BaZrF6 (P21/c) by r2SCAN => modulus of rigidity (G) 18.1 GPa, Young's modulus 48.6 GPa, Poisson's coefficient ν 0.35, crystal density 5.01 g/cm^3, bulk modulus B 51.8 GPa, AU 1.5
La2Ge2Te (#166) by r2SCAN+rVV10 => modulus of rigidity (G) 25.1 GPa, Young's modulus 66.5 GPa, Poisson's coefficient ν 0.33, crystal density 6.56 g/cm^3, bulk modulus B 63.4 GPa, AU 3.5
VDyO4 (#141) by r2SCAN => modulus of rigidity (G) 54.6 GPa, Young's modulus 146 GPa, Poisson's coefficient ν 0.33, crystal density 5.79 g/cm^3, bulk modulus B 143 GPa, AU 2.5; vs expt.: bulk modulus = 140 GPa (from the elastic constants)
Al4Zn4Ba3 (#217) by r2SCAN => modulus of rigidity (G) 27.6 GPa, Young's modulus 68.2 GPa, Poisson's coefficient ν 0.23, crystal density 4.68 g/cm^3, bulk modulus B 42.6 GPa, AU 0.56
PbPdDy (#189) by r2SCAN => modulus of rigidity (G) 41.1 GPa, Young's modulus 108 GPa, Poisson's coefficient ν 0.31, crystal density 11.7 g/cm^3, bulk modulus B 93.5 GPa, AU 0.46
Cr2SrRb2O8 (#166) by r2SCAN => modulus of rigidity (G) 17.4 GPa, Young's modulus 45.9 GPa, Poisson's coefficient ν 0.32, crystal density 3.93 g/cm^3, bulk modulus B 42.5 GPa, AU 0.43
AgNb3O8 (Ibam) by r2SCAN => modulus of rigidity (G) 52.7 GPa, Young's modulus 145 GPa, Poisson's coefficient ν 0.38, crystal density 6.33 g/cm^3, bulk modulus B 189 GPa, AU 3.7
ZrPt2Ge (#63) by r2SCAN => modulus of rigidity (G) 65.0 GPa, Young's modulus 175 GPa, Poisson's coefficient ν 0.35, crystal density 13.7 g/cm^3, bulk modulus B 193 GPa, AU 0.42
Y5Ni2In4 (Pbam) by r2SCAN => modulus of rigidity (G) 39.4 GPa, Young's modulus 99.9 GPa, Poisson's coefficient ν 0.27, crystal density 6.60 g/cm^3, bulk modulus B 71.0 GPa, AU 0.40
Sr3Pt2In3 (C2/m) by r2SCAN => modulus of rigidity (G) 20.6 GPa, Young's modulus 53.4 GPa, Poisson's coefficient ν 0.29, crystal density 7.24 g/cm^3, bulk modulus B 41.5 GPa, AU 1.8
SiO2 (#20) by r2SCAN => modulus of rigidity (G) 27.8 GPa, Young's modulus 57.4 GPa, Poisson's coefficient ν 0.03, crystal density 2.24 g/cm^3, bulk modulus B 18.6 GPa, AU 1.2; vs expt.: density = 2.26 g/cm³ (α-tridymite); SiO2 (amorphous, fused quartz): Young's modulus = 70 GPa, bulk modulus = 36.5 GPa; SiO2 (amorphous, silica glass): shear modulus = 31.2 GPa; SiO2 (amorphous, vitreous): Poisson's ratio = 0.17 (298 K)
NaBa2Ni3O6 (C2/m) by r2SCAN+U => modulus of rigidity (G) 39.8 GPa, Young's modulus 104 GPa, Poisson's coefficient ν 0.30, crystal density 5.67 g/cm^3, bulk modulus B 86.6 GPa, AU 0.35